Calculated properties

Crystal  Space group  System  Theory  Volume [A^3/atom]  experimental value
SnRuSr2O6  C2/m, monoclinic  uniaxial strain ε = +0.5% along [100]  SevenNet-l3i5 (machine-learned potential)  13.3  -
cubic gallium(III) arsenide  -  uniaxial strain ε = +3% along [110]  GFN1-xTB (tight binding)  24.4  unstrained GaAs (F-43m): volume = 22.59 Å³/atom (diffraction)
RbHgSe  Cmcm  -  DFT (PBE)  36.2  -
BaLaPI2  P-6m2, hexagonal  under 6 GPa  r²SCAN+rVV10  39.1  -
15R-ZnS  R3m  +0.5% uniaxial strain along [1-100]  SevenNet-0 (machine-learned potential)  20.3  unstrained ZnS (15-layer polytype, R3m): volume = 19.85 Å³/atom (diffraction)
ordered Cd0.2Mg0.8S  R3m, rhombohedral  -  PET-OMAD-S (machine-learned potential)  23.0  -
In3PAs2  Pmm2, orthorhombic  +1% (001) biaxial strain  DFT (PBEsol)  27.4  -
ordered Ta0.5Nb0.5ZrSi2  Pmmm, orthorhombic  -  DFT (PBE)  17.0  -